compound	symmetry	system	functional	remark	result	observed
gamma-CuI	F-43m	-	r²SCAN0	-	electronic permittivity 4.69	electronic permittivity 4.84
Cs2ZnGe3Te8	P212121	-	vdW-DF-cx	-	volume 35.0 Å³/atom	volume 35.86 Å³/atom (293 K, diffraction)
rock-salt RbF	Fm-3m	on the r2SCAN structure	PBE0	-	computed least direct gap 8.55 eV	band gap 10.3 eV
orthorhombic platinum silicide	Pnma, orthorhombic	-	DFT-LDA	-	volume 14.7 Å³/atom	volume 14.95 Å³/atom (diffraction)
α-tin monosulfide	Pnma, orthorhombic	-	LAK	-	computed band gap 1.80 eV	band gap 1.1 eV (orthorhombic, approximate)
Heusler Pd2TiSn	-	-	r²SCAN+D4	-	lattice constant a 6.401 Å	a = 6.335 Å (cubic MnCu2Al-type full Heusler, 300 K, powder XRD)
neodymium orthoferrite	Pnma, orthorhombic	-	HSE06+D3	4f levels left out	computed least direct gap 3.63 eV	optical gap 2.06 eV (orthorhombic)
matlockite-type barium chloride fluoride	-	-	vdW-DF3-opt2	-	formation energy -3.52 eV/atom	-
barium zinc fluoride	Cmc21, orthorhombic	-	r²SCANh	of the electrons alone, at long wavelengths	refractive index 1.53; birefringence 0.0302	refractive index 1.499 (at 1060 nm, least principal value)
Eu3Sb4S9	Pnma, orthorhombic	-	BLYP	it relaxed far from the starting structure	volume 27.6 Å³/atom	volume 24.77 Å³/atom (diffraction)
EuCd2P2	P-3m1, trigonal	-	HSEsol	-	formation energy -0.71 eV/atom	-
ceria (cerium dioxide)	Fm-3m, cubic	-	revTPSS	-	TO phonon at Γ 275 cm⁻¹	zone-centre TO phonon 274 cm⁻¹ (fluorite)
fluorite-type lead(II) fluoride	-	-	DFT-LDA	-	lattice constant a 5.812 Å	a = 5.954 Å (fluorite or antifluorite type)
Na2Zn3(SeO3)4	C2/c	on the r2SCAN structure	G0W0 from r²SCAN, plus r²SCAN's shift by spin-orbit coupling	-	computed band gap 6.34 eV	-
Tl4PbTe3	I4/mcm	-	GGA-PBE	-	volume 34.1 Å³/atom	volume 31.96 Å³/atom (diffraction)
rock salt sodium bromide	-	-	r²SCANh	without LO-TO splitting	highest zone-center phonon frequency 138 cm-1	NaBr (Fm-3m): highest zone-centre phonon 135 cm⁻¹ (film, far-infrared transmission)
rutile iron(II) fluoride	P42/mnm, tetragonal	-	LAK	-	computed least direct gap 1.43 eV	-
lanthanum oxybromide	P4/nmm, tetragonal	-	PBE0	-	volume 23.3 Å³/atom	volume 21.31 Å³/atom (diffraction)
orthorhombic SrPbO3	Pnma	-	r²SCAN, corrected for spin-orbit coupling	-	formation energy -1.88 eV/atom	formation enthalpy -949.4 kJ/mol (powder, 298.15 K, isoperibol solution calorimetry in 6M HCl)
barium zinc oxysulfide	Cmcm, orthorhombic	-	revPBE+D3	-	lattice constant a 3.926 Å; lattice constant b 12.835 Å; lattice constant c 6.080 Å	a = 3.962, b = 12.854, c = 6.117 Å (240 K, diffraction, on the paper's own axes)
ZrSnS3	Pnma, orthorhombic	-	r²SCAN	-	computed band gap 1.26 eV	band gap 1.16 eV (powder, optical measurement)
rock salt sodium chloride	-	-	HSE	-	elastic constant C33 50.7 GPa; elastic constant C44 13.1 GPa; elastic constant C66 13.1 GPa	C44 12.6 GPa (single crystal, 298 K, adiabatic), C66 12.8 GPa (single crystal)
MnP-type PdGe	Pnma	-	DFT-LDA	-	lattice constant a 5.684 Å; lattice constant b 3.534 Å; lattice constant c 6.146 Å	a = 5.8, b = 3.5 Å (powder, X-ray diffraction, on the paper's own axes)
cesium silver bismuth bromide	Fm-3m, cubic	-	r²SCAN0	-	highest phonon at Γ with LO-TO splitting 181 cm⁻¹	-